{"formula": "SiC2N4", "sg": "Pn-3m", "xc": "hybrid DFT (HSE06)", "remark": "without LO-TO splitting", "highest Γ-point phonon frequency [1/cm]": 2485}
{"formula": "Cu2TeI6", "sg": "R-3", "xc": "r²SCAN+D3(BJ)", "remark": "without LO-TO splitting", "highest Γ-point phonon frequency [1/cm]": 184}
{"formula": "ordered V2Si0.25Ge0.75", "sg": "P422", "xc": "hybrid DFT (HSE06)", "remark": "without LO-TO splitting", "highest Γ-point phonon frequency [1/cm]": 432}
{"formula": "TiSe", "sg": "P63/mmc", "case": "+1% uniaxial strain along [0001], other dimensions held", "xc": "PBEsol+D3(BJ)", "remark": "without LO-TO splitting", "highest Γ-point phonon frequency [1/cm]": 285}
{"formula": "CdI2-type vanadium(II) iodide", "case": "+3% uniaxial deformation along [1-100]", "xc": "r²SCAN+D3(BJ)", "remark": "without LO-TO splitting", "highest Γ-point phonon frequency [1/cm]": 205}
{"formula": "cadmium monoxide", "sg": "Fm-3m", "case": "-0.8% uniaxial deformation along [001]", "xc": "hybrid DFT (HSE06)", "remark": "without LO-TO splitting", "highest Γ-point phonon frequency [1/cm]": 271, "measured": "unstrained CdO (rocksalt, Fm-3m): highest zone-centre phonon = 262 cm⁻¹ (infrared measurements)"}
{"formula": "Cu3SbTe4", "sg": "I-42m", "xc": "PET-OMAD-S (machine-learned potential)", "remark": "without LO-TO splitting", "highest Γ-point phonon frequency [1/cm]": 187}
{"formula": "As2Se3", "sg": "P-3m1", "xc": "r²SCAN+D3(BJ)", "remark": "without LO-TO splitting", "highest Γ-point phonon frequency [1/cm]": 260}
{"formula": "VIr2Rh", "sg": "P4/mmm", "case": "biaxial ε∥ = -2%, (110) plane", "xc": "optB88-vdW", "remark": "without LO-TO splitting", "highest Γ-point phonon frequency [1/cm]": 234}
{"formula": "Ba2SrS3", "sg": "P-3m1", "xc": "DFT (PBEsol)", "remark": "without LO-TO splitting", "highest Γ-point phonon frequency [1/cm]": 245}
{"formula": "TiWAl", "sg": "I4mm", "xc": "optB88-vdW", "remark": "without LO-TO splitting", "highest Γ-point phonon frequency [1/cm]": 332}
{"formula": "TiTaV2Ge2", "sg": "P4mm", "xc": "DFT (r2SCAN)", "remark": "without LO-TO splitting", "highest Γ-point phonon frequency [1/cm]": 328}